First-principles data

PBE0 predicts that indium gallium aluminum nitride (In₂GaAlN₄) [I4̄, No. 82] has a calculated electronic band gap of 2.75 eV.
HSE06 gives A-type lanthanum sesquioxide (sheared by +5.4% between the [11̄00] and [0001] axes) a calculated electronic band gap of 5.24 eV. In the lab, unstrained La2O3 (P-3m1) shows a band gap of 6.0 eV (approximate).
HSE03 gives C₂I₃N₂Rb [Pmmn, No. 59] a calculated electronic band gap of 3.92 eV.
HSE06+D3(BJ) gives hafnium zirconium titanium sulfide (HfZrTiS₆) [Cm, No. 8] (uniaxial [010] strain of +2.4%) a calculated electronic band gap of 1.31 eV.
GGA-PBEsol gives potassium indium oxide (KInO₂) [P6₃/mmc, No. 194] (cell parameters taken from KRhO₂) a calculated electronic band gap of 2.96 eV.
HSE06 predicts that barium magnesium germanide (BaMg₂Ge₂) [I4/mmm, No. 139] has a calculated electronic band gap of 0.00 eV.
HSE06@PBE gives cassiterite (tin(IV) oxide) a calculated electronic band gap of 2.72 eV. In the lab, it shows a band gap of 3.5 eV (rutile).
DD-r²SCANH predicts that RbCsMgBr4 [I4mm] has a calculated electronic band gap of 6.78 eV.
HSE06 predicts that LiGaSSe [I212121] (-1% biaxial strain in the (010) plane) has a calculated electronic band gap of 3.69 eV.
HISS predicts that Zr2N2Se [P63/mmc] (at 12 GPa) has a calculated electronic band gap of 1.56 eV.
r²SCAN gives La2CuSi [Pmm2] (on the lattice of La2CuAl) a calculated electronic band gap of 0.00 eV.
r²SCAN0 predicts that magnesium germanium nitride [R3̄m, No. 166] has a calculated electronic band gap of 4.85 eV. Measurements on MgGeN2 (Pna21) find a band gap of 4.28 eV (film, optical transmittance).